First-principles data

Ir2NiCu2Al5 [Cm] by MACE-MPA-0 (machine-learned potential) -> bulk modulus 128 GPa
Cs₂KTiF₆ [Fm3̄m], ε_biax = -2.25% in the (111) plane, all other strains zero by PBEsol+DMFT -> largest lasting moment of a d shell in the paramagnet 0.979 μB, largest instantaneous moment of a d shell 1.211 μB
Ca₂CrO₃Br [P4/nmm] by MGGAC (remark: not the ground state) -> electron effective mass 2.18 electron masses
C10H12N2 [P21/c], at 2 GPa by LDA -> calculated smallest direct gap 3.657 eV
Ga₂CrTeO₈ [Cmmm], ε_biax = +2.4% in the (001) plane, all other strains zero by r²SCAN -> mean distance to the nearest neighbour 1.937 Å, shortest distance from Ga to its first shell of neighbours 1.967 Å, longest distance from Ga to its first shell of neighbours 2.082 Å
Pd₂Pt₃Ni₂ [I4mm] by r²SCAN -> density of states within about 0.2 eV of the Fermi level 1.163 states/eV per atom, spin polarisation near the Fermi level -41.15 %, largest spin moment on one atom 0.840 μB
Al₆Si₅ [R3̄c], under 5 GPa pressure by LDA -> calculated smallest direct gap 0.986 eV
TiPt2Al5 [I4/mmm], +2.4% uniaxial strain along [100], other dimensions held by r²SCAN+SOC -> calculated band gap 0.00 eV
copper(II) selenite (CuSeO₃) [P2₁/m], constrained to the AgSeO₃ lattice by PBEsol -> density of states within about 0.4 eV of the Fermi level 0.458 states/eV per atom, spin polarisation near the Fermi level -24.74 %, largest spin moment on one atom 0.391 μB; vs measured: CuSeO3 (P21/c): ordered moment 0.73 μB (for Cu, the larger of two copper sites' moments, at 1.5 K, by neutron diffraction, on a powder and a single crystal)
Pu4YCo3 [I4/mcm] by SevenNet-0 (machine-learned potential) (remark: doubtful: it relaxed to a cell whose proportions differ from the given one's by over 8%) -> volume 20.4 Å³ per atom
Hf₂CN [C2/m], under 4.5 GPa pressure by N12 -> reflectance at 589 nm 37.69 %, refractive index at 589 nm 1.194, extinction coefficient at 589 nm 1.688, refractive index at 193 nm 2.557, extinction coefficient at 193 nm 1.931
copper germanium sulfide (Cu₂GeS₃) [Imm2], under 10 GPa pressure by PBEsol -> volume 16.5 Å³ per atom